First-principles data

| formula | symmetry | case | method | remark | result | experiment |
|---|---|---|---|---|---|---|
| orthorhombic Si4TaTi | F222 | - | rSCAN | - | electronic DOS in a window of about ±0.2 eV centered on the Fermi energy 0.241 states/eV per atom | - |
| orthorhombic MgO3Zn2 | Imm2 | - | GGA-PBE | - | lattice parameter a 3.278 Å; lattice parameter b 9.799 Å; lattice parameter c 4.599 Å; D_calc 4.566 g cm⁻³; nearest-neighbor distance averaged over all atoms 1.991 Å; shortest Mg–X distance (X in the first shell) 1.980 Å | - |
| tetragonal CdS3Zn2 | I-4m2 | +2% biaxial strain in (001), no Poisson relaxation | GGA-PBE | - | nearest-neighbor distance averaged over all atoms 2.434 Å; shortest Zn–X distance (X in the first shell) 2.405 Å; maximum first-shell bond length around zinc 2.410 Å | - |
| orthorhombic disilicon dinitride oxide (Si2N2O) | Cmc2_1 | - | GGA-PBEsol | - | volume per atom 12.0 Å3/atom | volume 11.82 Å³/atom (diffraction) |
| magnetite (ferroferric oxide) | Fd-3m | -1% strain applied along the [001] axis | SevenNet-l3i5 (machine-learned potential) | - | volume per atom 11.1 Å3/atom | unstrained Fe3O4 (Fd-3m): volume 10.58 Å³/atom (diffraction) |
| α-lead monoxide | P4/nmm | - | r²SCAN+rVV10 | - | minimum optical phonon frequency ω_min at the Γ point (imaginary modes negative) 86.00 cm⁻¹ | - |
| triclinic Ge5Si10Sn | P1 | - | HSE06@PBE | - | calculated VBM–CBM gap 1.03 eV | - |
| trigonal MoN3Ti2 | P-3m1 | pressurized to 5 GPa | GGA-PBEsol | - | volume per atom 9.3 Å3/atom | - |
| monoclinic HfN4Nb2V | P2/m | - | SevenNet-0 (machine-learned potential) | without LO-TO splitting | top zone-centre optical mode 537 cm⁻¹ | - |
| monoclinic BrClI2In4 | Cm | pressurized to 1 GPa | GGA-PBEsol | - | minimum optical phonon frequency ω_min at the Γ point (imaginary modes negative) 24.48 cm⁻¹ | - |
| trigonal Cd3MgSe3Te | P3m1 | - | GGA-PBEsol | - | elastic-constant Debye temperature TD 177.9 K | - |
| Cd5HgSe6 | Cm | -2.4% uniaxial strain along [100] | SevenNet-l3i5+D3(BJ) (machine-learned potential) | - | volume per atom 28.8 Å3/atom | - |
| CoNiCu2 | P4mm | -1.2% biaxial strain in the (001) plane | DFT-LDA | - | electronic DOS in a window of about ±0.2 eV centered on the Fermi energy 0.758 states/eV per atom; ⟨vF⟩ 3.360 10⁵ m/s; DOS spin polarization near EF -44.85 %; largest atomic spin magnetic moment 1.407 Bohr magnetons; E(ε) − E(0) 2.333 meV per atom; mean in-plane normal stress in the tension-positive convention -2.999 GPa | - |
| tetragonal GeMgN4Si2 | I-4 | pressurized to 4 GPa | DFT-LDA | doubtful | electronic DOS in a window of about ±0.2 eV centered on the Fermi energy 0.043 states/eV per atom | - |
| Pt2Ga3 | P-3m1 | - | CHGNet 0.3.0 (machine-learned potential) | - | minimum optical phonon frequency ω_min at the Γ point (imaginary modes negative) -46.28 cm⁻¹ | - |
| Ti2Mo2SeTe7 | P3m1 | -2.4% biaxial strain in the (0001) plane, other dimensions held | rev-vdW-DF2 | - | calculated VBM–CBM gap 0.00 eV | - |